First-principles data

We ran MACE-MPA-0 (machine-learned potential) on MgO6PbSn2 [R3] and found that its Voigt–Reuss–Hill shear modulus is 46.54 GPa, its E_Hill is 122.1 GPa, its c11 is 226.8 GPa, its c12 is 109.7 GPa, its c13 is 56.79 GPa and its c33 is 133.2 GPa.
When Cl2KTl [P-3m1] is calculated with r²SCAN, the calculated energy gap is 4.10 eV.
When Ge2S2Sb2Te3 [Cm] is calculated with r²SCAN, the cell length a is 13.30 Å, the cell length b is 5.926 Å, the c is 9.510 Å, the crystallographic density Dx is 5.119 g/cm3, the mean nearest-neighbour distance is 2.601 Å and the β (conventional cell) is 133.7 deg.
When Ag3BrI2 [P-3m1] is calculated with WC, the volume per atom is 26.1 Å³/atom.
We ran r²SCAN on PbSiH8 [Amm2] and found that its D(E) averaged from about 0.2 eV below to about 0.2 eV above EF is 0.136 states/eV per atom.
When MnNV [I41md] (+3% uniaxial deformation along [100]) is calculated with PBE (remark: doubtful), the D(E) averaged from about 0.2 eV below to about 0.2 eV above EF is 0.543 states/eV per atom, the spin polarization near the Fermi level is -25.66 %, the maximum local spin moment is 1.802 μ_B, the E_strained − E_unstrained is 7.775 meV/atom and the σ (uniaxial, tension positive) is 8.088 GPa.
We ran PBEsol on orthorhombic B2Ru (-1.6% uniaxial deformation along [100]) and found that its cell length a is 2.804 Å, its cell length b is 4.650 Å, its c is 4.031 Å, its crystallographic density Dx is 7.753 g/cm3, its mean nearest-neighbour distance is 1.923 Å and its shortest B nearest-neighbour distance is 1.805 Å. Experimentally, B2Ru (Pmmn) has a = 2.866 Å (powder XRD, on the paper's own axes). Experimentally, unstrained B2Ru (Pmmn) has a density of 7.567 g/cm³ (X-ray).
When Rb2NbCl6 [Fm-3m] is calculated with PET-OMAD-S (machine-learned potential), the lowest Γ-point phonon frequency excluding acoustic modes (imaginary reported as negative) is 39.16 cm-1.